filled skutterudite YFe<sub>4</sub>P<sub>12</sub>, selenium substituting for phosphorus, Se doping level: 4.17% by r2SCAN+rVV10 -> density of states within about 0.4 eV of the Fermi energy 0.452 states/eV per atom
Ta<sub>5</sub>WMo<sub>6</sub> (space group Immm, no. 71), neutral oxygen interstitial, 24-atom host supercell by vdW-DF-cx -> density of states within about 0.4 eV of the Fermi energy 0.554 states/eV per atom
Sr<sub>3</sub>Pt<sub>7</sub>Au<sub>2</sub> (space group C2/m, no. 12), neutral missing platinum atom (6-fold site), 36-atom host supercell by vdW-DF3-opt1 -> density of states within about 0.4 eV of the Fermi energy 0.485 states/eV per atom
Ti<sub>3</sub>Cu<sub>4</sub> (space group I4/mmm, no. 139), bismuth substituting for titanium (10-fold site), 1 of 15 replaced by r²SCAN -> density of states within about 0.4 eV of the Fermi energy 0.427 states/eV per atom, total spin moment m<sub>s</sub> of the cell 0.000 μ_B, maximum local spin moment 0.000 μ_B
LaScGa6 (space group P4/mmm), Sn substituting for Ga (next to 8 Ga and 4 La), 1 in 24 by r2SCAN+SOC -> density of states within about 0.4 eV of the Fermi energy 0.406 states/eV per atom
L21 TaCo<sub>2</sub>Al, tungsten substituting for cobalt, 1 of 16 replaced by r²SCAN -> density of states within about 0.4 eV of the Fermi energy 0.304 states/eV per atom, spin polarization near the Fermi level 67.17 %, total spin moment m<sub>s</sub> of the cell 13 μ_B, maximum local spin moment 1.231 μ_B
BaLaAl<sub>2</sub>Ge<sub>2</sub> (space group P-3m1, no. 164) by vdW-DF-cx -> density of states within about 0.4 eV of the Fermi energy 0.447 states/eV per atom
UPdSn (space group P6<sub>3</sub>/mmc, no. 194) by r²SCAN -> density of states within about 0.4 eV of the Fermi energy 0.786 states/eV per atom, spin polarization near the Fermi level 46.82 %, maximum local spin moment 2.513 μ_B; vs lab value: UPdSn (antiferromagnetic phase, P63mc): ordered moment = 2 μB (for U)
AuCu<sub>2</sub> (space group P6<sub>3</sub>/mmc, no. 194) by BEEF-vdW -> density of states within about 0.4 eV of the Fermi energy 0.304 states/eV per atom
HfIrCu<sub>4</sub> (space group F-43m, no. 216), tantalum substituting for hafnium, 1 of 4 replaced by PBEsol+SOC -> density of states within about 0.4 eV of the Fermi energy 0.562 states/eV per atom
gamma-brass Ag<sub>9</sub>In<sub>4</sub>, neutral native silver interstitial, 52-atom host supercell by GGA-PBEsol (remark: doubtful) -> density of states within about 0.4 eV of the Fermi energy 0.246 states/eV per atom
Hf2TaSe3Te3 (space group P3m1), neutral Ta-on-Hf antisite (next to 6 Te), 36-atom cell by rVV10 -> density of states within about 0.4 eV of the Fermi energy 0.410 states/eV per atom
WSi<sub>2</sub>O<sub>6</sub> (space group C2/c, no. 15), iron substituting for tungsten, 1 of 4 replaced by GGA-PBEsol -> density of states within about 0.4 eV of the Fermi energy 0.202 states/eV per atom, spin polarization near the Fermi level -51.73 %, total spin moment m<sub>s</sub> of the cell 4.014 μ_B, maximum local spin moment 3.626 μ_B
Sr6LiMgPd6 (space group C2/m) by GGA-PBEsol -> density of states within about 0.4 eV of the Fermi energy 0.427 states/eV per atom, G<sub>H</sub> 21.28 GPa, E<sub>Hill</sub> 55.45 GPa, maximum zone-centre vibrational frequency of the computational cell 364.5 cm^-1, enthalpy of mixing ΔH<sub>mix</sub> from the Cmcm end members Sr<sub>3</sub>MgPd<sub>3</sub> and Sr<sub>3</sub>LiPd<sub>3</sub> -0.819 meV atom⁻¹, Hill-averaged Poisson ratio 0.303
La438 (space group Fmmm, no. 69) by HSE06 -> density of states within about 0.4 eV of the Fermi energy 0.203 states/eV per atom
Ag<sub>3</sub>BiSe<sub>4</sub> (space group C2/m, no. 12) by vdW-DF-cx -> density of states within about 0.4 eV of the Fermi energy 0.398 states/eV per atom
TiIrCo6 (space group P4/mmm), neutral Co vacancy (next to 8 Co and 4 Ti), 32-atom cell by GGA-PBEsol -> density of states within about 0.4 eV of the Fermi energy 1.437 states/eV per atom, spin polarization near the Fermi level 1.69 %, total spin moment m<sub>s</sub> of the cell 8.898 μ_B, maximum local spin moment 0.940 μ_B
Sc<sub>4</sub>AuAg<sub>2</sub>In (space group R-3m, no. 166), neutral gold-on-scandium antisite (14-fold site), 32-atom host supercell by HSE06 -> density of states within about 0.4 eV of the Fermi energy 0.480 states/eV per atom
Ti2PdN (space group R-3m) by r2SCAN+SOC (remark: doubtful: the average over energy may be far from the value at the Fermi level itself, and can even change the other way) -> density of states within about 0.4 eV of the Fermi energy 0.618 states/eV per atom
A15 Mo<sub>3</sub>Sn (space group Pm-3n, no. 223), zirconium substituting for molybdenum, 1 of 24 replaced by r2SCAN+SOC -> density of states within about 0.4 eV of the Fermi energy 0.537 states/eV per atom
Chevrel-phase YMo<sub>6</sub>Se<sub>8</sub>, bromine substituting for selenium (next to 3 Mo and 1 Y), 1 of 16 replaced by r²SCAN -> density of states within about 0.4 eV of the Fermi energy 0.277 states/eV per atom
BaV2P2 (space group I4/mmm) by r2SCAN+rVV10 -> density of states within about 0.4 eV of the Fermi energy 0.629 states/eV per atom
PdIn (space group Pm-3m, no. 221), silicon substituting for indium, 1 of 16 replaced by GGA-PBEsol -> density of states within about 0.4 eV of the Fermi energy 0.349 states/eV per atom
Ag<sub>2</sub>HgGeS<sub>2</sub>Te<sub>2</sub> (space group Fmm2, no. 42), neutral missing mercury atom, 32-atom host supercell by r2SCAN+SOC -> density of states within about 0.4 eV of the Fermi energy 0.291 states/eV per atom